DFT results

PET-OMat-S (machine-learned potential) run on SiGe (Amm2, No. 38), neutral Ge_i defect, in-plane strain: +1.5% biaxial, plane: (10-10), cell size: 32 atoms, μ_Ge at the Ge-rich limit finished: formation energy = 3.27 eV
TM run on Ge2S2SeTe (Pm, No. 6) finished: theoretical band gap = 0.00 eV
r2SCAN+SOC run on BeZn4Se3Te2 (Imm2, No. 44) (remark: doubtful: it includes the strain energy of another functional's geometry) finished: formation energy = -0.69 eV/atom
GGA-PBEsol run on Ca4AuZn (P4/mmm, No. 123) finished: density of states within about 0.4 eV of the Fermi level = 0.797 states/eV per atom
r²SCAN run on Cd2Zn3S3Se2 (Imm2), (100) surface, 6.0 Å film finished: electron affinity = 3.75 eV
GGA-PBEsol run on Al4TeS3 (Pm-3m, No. 221) finished: theoretical band gap = 0.00 eV
SOGGA run on TiMoGe4 (C2/m, No. 12), neutral v_Mo defect, 36 atoms per supercell, pure elements as reference (remark: doubtful: it includes the strain energy of another functional's geometry) finished: formation energy = 3.16 eV
r²SCAN run on Au4AlP10 (R3m, No. 160), neutral Al_Au defect (4-fold site), 30 atoms per supercell, pure elements as reference finished: formation energy = 0.10 eV
GGA-PBEsol run on Cu2Cr3AsS8 (R-3m, No. 166), neutral v_S defect (next to 3 Cr and 1 Cu), calculated in a cell of 28 atoms finished: density of states within about 0.4 eV of the Fermi level = 0.289 states/eV per atom, spin polarisation near the Fermi level = 52.10 %, net spin moment of the cell = 16.01 μB, largest spin moment on one atom = 2.540 μB
MACE-MPA-0+D3(BJ) (machine-learned potential) run on Hf2ZrTiS8 (P3m1, No. 156), neutral Zr_Hf defect (site 1 of 2), 36 atoms per supercell, pure elements as reference finished: formation energy = 0.22 eV
HSE run on W3Se2Te4 (P-6m2, No. 187), Sb_Se defect, 1/8 substitution finished: theoretical widest gap near the Fermi level = 0.737 eV, theoretical gap between filled and empty levels = 0.000 eV
GGA-PBEsol run on Ta4Mo3Ir (Pmmm, No. 47) finished: shear modulus (Hill average) = 106.1 GPa, Young's modulus (Hill average) = 280.3 GPa, Poisson's ratio (Hill average) = 0.321
GGA-PBEsol run on CrMnCoSi (F-43m), neutral Cr-on-Co antisite, 32-atom cell (remark: doubtful) finished: density of states within about 0.4 eV of the Fermi level = 0.537 states/eV per atom, spin polarisation near the Fermi level = 48.99 %, net spin moment of the cell = 13.12 μB, largest spin moment on one atom = 2.365 μB
EAM (force field) run on Ni (R-3m) finished: volume = 10.9 Å³/atom; vs experimental value: Ni (Fm-3m): volume = 10.94 Å³/atom (diffraction)
HSE run on RhCo2Pt, (100) surface slab, approximately 7 Å thick, with Ni on the outermost Co sites finished: net magnetic moment = 1.10 μB/atom
r²SCAN run on Ra2YMoO6 (Fm-3m, No. 225) finished: lattice constant a = 8.475 Å, density = 7.997 g/cm³, mean distance to the nearest neighbour = 2.210 Å, shortest distance between two atoms = 1.977 Å